Computed values

Formula	Space group	System	Functional	Remark	Result	experiment
ScTi7Al24	P4/mmm	-	DFT (r2SCAN)	-	elastic shear modulus 92 GPa; elastic modulus 217 GPa	-
Co1 Ni1 Si1	Pnma	no spin	DFT (r2SCAN)	-	E$_{form}$ -0.39 eV/atom	-
Al17 La2	R-3m	-	DFT (r2SCAN)	-	cell volume per atom 18.4 Å³/atom	-
Ag8 Al7 Au1 Cd16 O32	C2	-	DFT (r2SCAN)	-	maximum local magnetic moment 0.29 μB; saturation magnetic polarisation J$_{s}$ 0.00 T	-
Pr9In3N2	P-3m1	-	DFT (r2SCAN)	4f moments left out	magnetic moment per atom 0.00 μ_B/atom	-
Dy1 Se3 Tl3	P2$_{1}$/m	-	hybrid DFT (HSE06)	4f levels left out	calculated energy gap 1.43 eV	-
AgInTeS	Cc	-	hybrid DFT (HSE06)	-	calculated energy gap 1.15 eV	-
I6 K2 O18 Pt1	R-3	-	hybrid DFT (HSE06)	-	calculated energy gap 4.07 eV	-
In3 Pd1	Cmcm	neutral vacancy on the Pd sublattice	DFT (r2SCAN)	-	vacancy-induced change in total magnetic moment 0.00 μB	-
Al2 Pd5 Si1	Pbam	interstitial F	DFT (LDA)	-	F–host binding energy for a single guest atom 1.03 eV; volume occupied by a single inserted F atom 13.9 Å3; change in total magnetic moment of the cell on adding one F atom 0.00 μB	-
Na2Pb3S4	C2/m	-	optB86b-vdW	-	cell volume per atom 27.5 Å³/atom	-
Fe1 Gd1 O3	Pnma	-	DFT (r2SCAN)	-	cell volume per atom 11.5 Å³/atom	volume = 11.50 Å³/atom (diffraction)
Fe10 Si2 Y1	Immm	-	DFT (r2SCAN)	-	E$_{form}$ -0.19 eV/atom	-
BaSrO2	R-3m	-	r2SCAN+rVV10	-	elastic shear modulus 47 GPa; elastic modulus 120 GPa	-
Hf2Zr2N3	R-3m	(10-17) surface	RPBE	-	non-dissociative N$_{2}$ adsorption energy with the RPBE functional -2.32 eV	-
Pb1 Pd16 Si15	Cm	-	DFT (r2SCAN)	-	ρ 7.96 g/cm3; formation energy ΔE$_{cp}$ relative to the most competing phases 43 meV atom⁻¹; cohesive energy of the solid 4.80 eV/atom; density of states at the Fermi energy 0.26 per eV per atom	-